DFT results

Task: estimate the PBEsol+D3 result for In incorporated on the Cu sublattice (In_Cu) (7-fold site) in Cu3Se2 in #8 (1 in every 18 substituted).
Answer: near-Fermi-level density of states (DOS, window half-width ≈ 0.4 eV) 0.499 states/eV per atom

Q: What does HSE06@PBE give for a (10-10) slab of MgZn5O6 in #157 (9.9 Å thick)?
A: The calculated band gap is 3.21 eV.

Q: What does PBE give for Ti incorporated on the Sc sublattice (Ti_Sc) (4-fold site) in ScAlO3 in #8 (doped with 16.7% titanium)?
A: The net spin magnetization integrated over the cell is 1 Bohr magnetons and the max. atomic spin moment ms is 0.624 Bohr magnetons.

Q: What does PBE give for the (101) surface of ThCr2Si2-type SrCo2P2 in I4/mmm (7.1 Å film)?
A: The WF is 4.15 eV.

Q: What does PBE0@PBE give for a two-dimensional structure of InGaSSe in #160 (1L) (remark: doubtful)?
A: The E_vac − E_CBM is 3.86 eV.

Q: What does EAM (force field) give for FeCo2Pd5 in Pm?
A: The B0 is 194 GPa.

Q: What does PBEsol give for a neutral Cu-on-P antisite in CaCuP in P63/mmc (24-atom cell)?
A: The near-Fermi-level density of states (DOS, window half-width ≈ 0.4 eV) is 0.243 states/eV per atom.

Task: estimate the SevenNet-0 (machine-learned potential) result for tetragonal SrTiO3 in #140.
Answer: cell volume per atom 12.3 Å3/atom
Measurements on SrTiO3 (I4/mcm) find a volume of 11.84 Å³/atom (diffraction).

Q: What does r²SCAN+rVV10 give for the (001) surface of Hf2NbN3 in Cmcm (6.7 Å film)?
A: The WF is 2.37 eV.

Task: estimate the PBE0@PBE result for a (110) slab of GaAs (12.2 Å thick).
Answer: E_vac − E_CBM 3.53 eV
Experiment gives it an electron affinity of 4.13 eV (single crystal, (110) face, 298 K, cleaved surface).

Task: estimate the PET-MAD-S 1.6 (machine-learned potential) result for a neutral Ir vacancy in Nb3Ir in Pm-3n (32-atom cell, Ir-rich).
Answer: formation enthalpy 4.85 eV

Task: estimate the r2SCAN result for a neutral vacant O site (Va_O) (site 2 of 2) in SrCaTi2O6 in #121 (calculated in a cell of 40 atoms) (remark: doubtful: the moment doesn't fit the electron count, so bands are partly filled on this k-mesh).
Answer: net spin magnetization integrated over the cell 1.778 Bohr magnetons and max. atomic spin moment ms 0.190 Bohr magnetons

Task: estimate the LDA result for a two-dimensional structure of HfSTe in #156 (1L) (remark: doubtful).
Answer: WF 4.81 eV

Task: estimate the BLYP result for the neutral Zr self-interstitial (Zr_i) in t-ZrO2 (24-atom simulation cell, Zr-rich chemical potentials) (remark: doubtful: it includes the strain energy of another functional's geometry).
Answer: formation enthalpy 4.83 eV

Task: estimate the vdW-DF result for Li4GeS4 in #63 (remark: doubtful).
Answer: mh* (harmonic average over directions) 1.212 mₑ

Task: estimate the optB88-vdW result for the (001) surface of orthorhombic PtSi in Pnma (5.9 Å film) (remark: doubtful: it includes the strain energy of another functional's geometry).
Answer: surface formation energy 1.60 J/m^2

Q: What does PBE+D3(BJ) give for W2MoS5Te in #8?
A: The calculated largest energy gap near the Fermi level is 0.876 eV and the calculated HOMO-LUMO energy gap ΔEHL is 0.876 eV.

Q: What does LDA give for a two-dimensional structure of VSnS4 in #12 (1L) (remark: doubtful: it includes the strain energy of another functional's geometry)?
A: The E_f is -0.58 eV atom⁻¹.

Q: What does PBE give for a (010) slab of ordered NiSi0.5Ge0.5 in #26 (11.5 Å thick)?
A: The surface formation energy is 1.91 J/m^2.

Task: estimate the PBEsol result for a (11-20) slab of NbGaC2 in #164 (7.0 Å thick).
Answer: WF 4.32 eV

Q: What does LDA+U give for the (110) surface of β-Zn2V2O7 in C2/m (15.1 Å film)?
A: The valence band maximum below the vacuum level is 7.66 eV.

Q: What does PBE give for the (11-20) surface of MgCdZn2S4 in P3m1 (9.8 Å film)?
A: The valence band maximum below the vacuum level is 5.98 eV.

Q: What does HSE06 give for the (100) surface of B2Te5 in I4/m (16.0 Å film)?
A: The E_vac − E_CBM is 4.27 eV.

Q: What does PBEsol give for P incorporated on the C sublattice (P_C) in LiC in #71 (1 in every 16 substituted)?
A: The calculated largest energy gap near the Fermi level is 2.317 eV and the calculated HOMO-LUMO energy gap ΔEHL is 0.000 eV.